| crystal | symmetry | case | functional | result | experiment |
|---|---|---|---|---|---|
| monoclinic Si$_2$H$_2$Cl$_4$ | P2$_1$/c, no. 14 | - | HSE06+D3 | lattice parameter a 7.240 angstrom; length of lattice vector b 6.737 angstrom; c-axis length 8.545 angstrom; ρ 1.654 g cm⁻³; average nearest-neighbour interatomic distance 1.758 angstrom; conventional unit cell angle β 105.5 deg | - |
| tetragonal BaCdAsF | P4/nmm, no. 129 | +0.75% [001] uniaxial strain | PBEsol | lattice parameter a 4.378 angstrom; c-axis length 9.523 angstrom; ρ 6.253 g cm⁻³; average nearest-neighbour interatomic distance 2.707 angstrom; min. Ba–1NN distance 2.643 angstrom; longest Ba bond length in the first coordination shell 2.643 angstrom | unstrained BaCdAsF (P4/nmm): a = 4.401 Å (powder) |
| FePt2 | I41/amd | spins ferromagnetic | r2SCAN | lattice parameter a 3.859 angstrom; c-axis length 23.27 angstrom; ρ 17.09 g cm⁻³; average nearest-neighbour interatomic distance 2.707 angstrom | - |
| MgZnNa4Si2Se8 | Amm2 | at 1 GPa | HSE06 | lattice parameter a 7.894 angstrom; length of lattice vector b 7.891 angstrom; c-axis length 13.45 angstrom; ρ 3.448 g cm⁻³; average nearest-neighbour interatomic distance 2.434 angstrom; min. Mg–1NN distance 2.576 angstrom | - |
| AgCuFe2O4 | P-6m2 | - | r2SCAN | lattice parameter a 3.023 angstrom; c-axis length 11.99 angstrom; ρ 6.077 g cm⁻³; average nearest-neighbour interatomic distance 1.960 angstrom | - |
| monoclinic Hf$_2$S$_3$Te | C2/m, no. 12 | +1% [010] uniaxial strain | r2SCAN+D3(BJ) | lattice parameter a 25.18 angstrom; length of lattice vector b 3.742 angstrom; c-axis length 6.380 angstrom; ρ 6.545 g cm⁻³; average nearest-neighbour interatomic distance 2.585 angstrom; min. Hf–1NN distance 2.523 angstrom | - |
| rhombohedral Pb$_4$STe$_3$ | R-3m, no. 166 | - | r2SCAN | lattice parameter a 4.521 angstrom; c-axis length 44.24 angstrom; ρ 7.910 g cm⁻³; average nearest-neighbour interatomic distance 3.172 angstrom | - |
| Cr2Mn | C2/m | +3% biaxial strain in the (010) plane | r2SCAN | lattice parameter a 9.100 angstrom; length of lattice vector b 2.748 angstrom; c-axis length 5.785 angstrom; ρ 7.699 g cm⁻³; average nearest-neighbour interatomic distance 2.441 angstrom; min. Cr–1NN distance 2.439 angstrom | - |